Computed values

| Compound | Space group | System | Theory | Remark | Result | measured |
|---|---|---|---|---|---|---|
| tungsten trisulfide (WS₃) | P4/ncc | - | GGA-PBEsol | - | density 4.822 g/cm³; mean distance to the nearest neighbour 2.195 Å; lattice constant a 5.790 Å; lattice constant c 11.51 Å; mean distance from the S site to its first shell of neighbours 2.263 Å | - |
| stannite Cu2CdGeSe4 | I-42m | -2.4% biaxial strain in the (001) plane | PBEsol+U | - | volume 22.3 Å³/atom | - |
| HfTiGe₂ | Cmmm | - | LAK | - | density of states within about 0.2 eV of the Fermi level 0.394 states/eV per atom | - |
| LaBiAl₂O₆ | I4̄2m | on the lattice of LaYAl2O6 | GGA-PBEsol | - | calculated band gap 2.56 eV | - |
| HfSn2S6 | - | sheet | PET-OMAD-S (machine-learned potential) | - | formation energy -0.79 eV/atom | - |
| Na2PtZn | P4/mmm | - | SevenNet-l3i5 (machine-learned potential) | - | elastic constant C11 37.20 GPa; elastic constant C12 47.95 GPa; elastic constant C13 25.35 GPa; elastic constant C33 134.4 GPa; elastic constant C44 12.16 GPa | - |
| orthorhombic NiGe | Pnma | -1% biaxial strain in the (001) plane | DFT-LDA | - | density of states within about 0.2 eV of the Fermi level 0.321 states/eV per atom | - |
| Al2PAs | R3m | - | DFT-LDA | - | formation energy -0.53 eV/atom | - |
| HfZrTi2Se8 | Pmm2 | - | GGA-PBEsol | - | density 6.505 g/cm³; mean distance to the nearest neighbour 2.652 Å; lattice constant a 4.830 Å; lattice constant b 6.543 Å; lattice constant c 8.055 Å; mean distance from the Se site to its 10 nearest neighbours 3.024 Å | - |
| titanium aluminide (TiAl) | P6̄m2 | -2% biaxial strain in the (0001) plane | GGA-PBE | - | volume 16.2 Å³/atom | - |
| Ti₂VWSi₈ | C222 | - | CHGNet 0.3.0 (machine-learned potential) | - | volume 13.6 Å³/atom | - |
| InGa₂BN₄ | Cm | at 20 GPa | GGA-PBEsol | - | longest distance from B to its first shell of neighbours 1.723 Å; change in volume -8.681 % | - |
| ZrPdSn | F-43m | - | GW (G₀W₀@PBE) | - | calculated band gap 0.73 eV | - |
| NiAs-type CrTe | P63/mmc | - | GGA-PBEsol | - | density of states within about 0.2 eV of the Fermi level 0.730 states/eV per atom; spin polarisation near the Fermi level 43.20 %; largest spin moment on one atom 3.167 μB | ordered moment 2.45 μB (NiAs type, for Cr) |
| Pb2Si4C5Ge | P3m1 | - | r²SCAN | - | density of states within about 0.4 eV of the Fermi level 0.130 states/eV per atom | - |
| Hg3S2Te | P3m1 | - | GGA-PBE | - | density 7.312 g/cm³; mean distance to the nearest neighbour 2.630 Å; lattice constant a 4.386 Å; lattice constant c 10.81 Å; mean distance from the Hg site to its 4 nearest neighbours 2.697 Å | - |
| SnSi3 | P-4m2 | - | GFN1-xTB (tight binding) | - | lowest optical phonon at the zone centre (negative if imaginary) 73.87 cm⁻¹ | - |
| HfNiSi | F-43m | +1.5% uniaxial strain along [001] | RPBE | - | lowest optical phonon at the zone centre (negative if imaginary) 228.0 cm⁻¹ | - |
| yttrium orthoaluminate (YAlO₃) | R3̄c | +1% biaxial strain in the (0001) plane | GGA-PBEsol | - | energy relative to the unstrained cell 2.869 meV/atom; mean in-plane stress, positive in tension 4.832 GPa | - |
| SiGe | P3m1 | -0.5% uniaxial strain along [1-100] | GFN1-xTB (tight binding) | without LO-TO splitting | highest zone-center phonon 387 cm-1 | Si0.5Ge0.5 (diamond-type random alloy, Fd-3m): highest zone-centre phonon 490 cm⁻¹ (film, 300 K, Raman scattering) |
| GaAlNP | P3m1 | -3% biaxial strain in the (0001) plane, other dimensions held | PW91+SOC | - | calculated band gap 0.00 eV | - |
| LaPt₅ | P6/mmm | +1.8% shear strain between [1-100] and [11-20] | GGA-PBE | - | energy relative to the unstrained cell 1.191 meV/atom; shear stress 1.125 GPa | - |
| NaCl-type tin antimonide | - | - | AM05 | - | bulk modulus 60 GPa | - |
| Cs₄HfZrI₁₂ | R3̄m | +2% biaxial strain in the (10-10) plane | GGA-PBEsol | - | calculated smallest direct gap 1.749 eV | - |
| WMo₂S₆ | Cm | -1.5% uniaxial strain along [010] | GFN1-xTB (tight binding) | doubtful: it relaxed to a cell whose proportions differ from the given one's by over 8% | energy relative to the unstrained cell 1.984 meV/atom; uniaxial stress, positive in tension -2.505 GPa | - |
| scandium niobate (ScNbO₄) | P4̄m2 | - | LAK | doubtful | electron effective mass 0.73 m_e | - |
| vanadium ditelluride (VTe₂) | - | ultrathin sheet | DFT-LDA | - | work function 4.87 eV | - |
| A7 antimony | - | +1.2% uniaxial strain along [0001] | GGA-PBE | - | lattice constant a 4.358 Å; density 6.364 g/cm³; mean distance to the nearest neighbour 2.943 Å; shortest distance from Sb to its first shell of neighbours 2.943 Å; longest distance from Sb to its first shell of neighbours 2.943 Å; mean transverse strain -0.230 % | unstrained Sb (grey, R-3m): density 6.69 g/cm³; unstrained Sb (rhombohedral, R-3m): a = 4.307, c = 11.273 Å (hexagonal axes) |
| InGaAsSb | Pmm2 | -3% biaxial strain in the (001) plane | GGA-PBEsol | - | energy relative to the unstrained cell 13.51 meV/atom; mean in-plane stress, positive in tension -2.594 GPa | - |
| CdZnNbVO7 | P1 | - | GGA-PBE | - | electron effective mass 1.83 m_e | - |
| Nb3VN4 | Pm-3m | - | revPBE | - | magnetic moment 0.14 μB/atom | - |
| SnSiO₄ | P4̄2₁m | on the lattice of SnGeO4 | HSE06@PBE | - | calculated band gap 2.58 eV | - |